Simulation summary

Within G₀W₀@r²SCAN, MgTe (F-43m) is found to have a computed G0W0 band gap of 4.17 eV. As measured, MgTe (F-43m) has a band gap of 3.5 eV (quoted in the Experimental column of Table 1).